Q: What does DFT (r2SCAN) give for monoclinic NbTe2 (No. 12)?
A: The mean atomic volume is 27.6 Å³ per atom.
As measured, it has a volume of 26.20 Å³/atom (diffraction).

Task: estimate the DFT (PBEsol) result for AuAsTe4 (P2/m).
Answer: crystallographic density D_x 8.30 g/cm3 and density of states at the Fermi energy 0.57 per eV per atom

Q: What does DFT (PBE) give for the Cu-Zn-Al compound Cu2ZnAl (No. 225)?
A: The heat of formation is -0.15 eV/atom.

Q: What does PBEsol with the coupling to phonons give for the Li-Hg-Al compound Li2HgAl (No. 216)?
A: The electronic specific heat coefficient γ is 3.02 mJ/(mol K²).

Q: What does r²SCAN+rVV10 give for Sr4ON2 (No. 12)?
A: The heat of formation is -1.32 eV/atom.

Task: estimate the DFT (r2SCAN) result for LiBeSb (F-43m).
Answer: crystallographic density D_x 4.17 g/cm3, decomposition energy (negative if stable) 101 meV/atom and cohesive energy 2.88 eV/atom

Task: estimate the r²SCAN+rVV10 result for Zn2Al3Sb3Se2 (No. 44).
Answer: mean atomic volume 26.4 Å³ per atom

Task: estimate the DFT (r2SCAN) result for Na3(BF4)F2 (No. 82).
Answer: clamped-ion dielectric permittivity ε(∞) 1.79